| Compound | Symmetry | Case | experimental value | Theory | Computed bandgap [eV] |
|---|---|---|---|---|---|
| rhombohedral CdHgZn3O5 | R3m | - | - | DFT-PBEsol | 0.0 |
| FeSnPb2O6 | R-3 | R-3 order with 100% unlike pairs | - | rVV10 | 0.0 |
| Br | Cmce | - | - | evGW0@PBEsol | 2.5 |
| MgBe4SSe4 | R3m | +2% biaxial strain in the (10-10) plane | - | DFT-PBEsol | 1.7 |
| rhombohedral CH6BF4N3 | R3m | P = 4 GPa | CH6BF4N3 (R3m) at ambient pressure: optical gap 6.42 eV (UV transmission cut-off edge) | DFT (LDA) | 5.6 |
| Mn3Cu2IrSi6 | C2/m | - | - | DFT-HSE06 | 0.0 |
| Li2PtH6 | Fm-3m | +1% uniaxial strain along [110] | - | DFT-r2SCAN | 3.2 |
| trigonal Co2AlSi2 | P-3m1 | - | - | LAK | 0.0 |
| PtNi2In4 | R-3m | - | - | LDA (VWN) | 0.0 |
| monoclinic Ag4C4N4Te3S | Pm | (001) plane strained biaxially by +1.5% | - | GW (G0W0 from HSE06) | 3.3 |
| cubic PdTe | Fm-3m | +1.5% biaxial strain in (001), no Poisson relaxation | unstrained PdTe (NiAs type, P63/mmc): band gap 0 eV (a metal, no gap) | optB88-vdW | 0.0 |
| CoPt4Ni3Si4 | Pm | +3% biaxial strain in the (001) plane | - | DFT-PBEsol | 0.0 |